SiO2 (space group I41/amd) / rigid-ion Morse (force field) (remark: doubtful: it relaxed to a cell whose proportions differ from the given one's by over 8%) / V/N 9 A^3/atom; vs experiment: SiO2 (P3121): volume 12.56 Å³/atom (diffraction)
delta1-MoN / PBE / V/N 10 A^3/atom; vs experiment: MoN (P63mc): volume 10.01 Å³/atom (diffraction)
HfZrTiSiO8 (space group P2) / PBEsol / V/N 12 A^3/atom
TiTaO4 (space group I41md) / PBEsol / V/N 11 A^3/atom
Al4AsP3O16 (space group I-4) / PBE+D3 / V/N 15 A^3/atom
GaBN2 (space group P3m1) / PBEsol / V/N 9 A^3/atom
AlAsO4 (space group I-4) / MACE-MPA-0+D3(BJ) (machine-learned potential) / V/N 17 A^3/atom; vs experiment: AlAsO4 (P3121): volume 13.66 Å³/atom (diffraction)
Zn4HfSnO8 (space group F-43m) / MACE-MPA-0 (machine-learned potential) / V/N 12 A^3/atom
ScNbPS2 (space group R3m) / PBE+D3(BJ) / V/N 19 A^3/atom
NbTiC2 (space group P4/mmm) / PBEsol / V/N 10 A^3/atom
CoPt3Si4 (space group Pm) / PBEsol / V/N 14 A^3/atom
B1 InSb / PET-OMat-S (machine-learned potential) / V/N 29 A^3/atom; vs experiment: InSb (F-43m): volume 33.85 Å³/atom (diffraction)
GaTaO4 (space group I-4m2) / PBEsol / V/N 12 A^3/atom
IrRuRh3NiAl6 (space group Fmmm) / PBE / V/N 13 A^3/atom
Ni6PSn2 (space group P-62m) / PBEsol / V/N 13 A^3/atom
CoNiSi2 (space group P21) / PET-OMAD-S (machine-learned potential) / V/N 11 A^3/atom
1T-HfS2 / PET-OMat-S+D3(BJ) (machine-learned potential) / V/N 21 A^3/atom
Ta4BC (space group I422) / PBEsol / V/N 13 A^3/atom
MgZnCdO3 (space group Cm) / PBEsol / V/N 13 A^3/atom
α-Ti (space group P63/mmc) / MEAM (force field) / V/N 17 A^3/atom; vs experiment: volume 17.66 Å³/atom (diffraction)
YScN2 (space group P4/mmm) / PBE / V/N 13 A^3/atom
ordered InAs0.4Sb0.6 (space group R3m) / r2SCAN / V/N 33 A^3/atom
ordered In0.4Al0.6As (space group Imm2) / PBEsol / V/N 25 A^3/atom
Ca3NAs (space group Pnma) / SevenNet-0 (machine-learned potential) / V/N 22 A^3/atom; vs experiment: volume 21.45 Å³/atom (diffraction)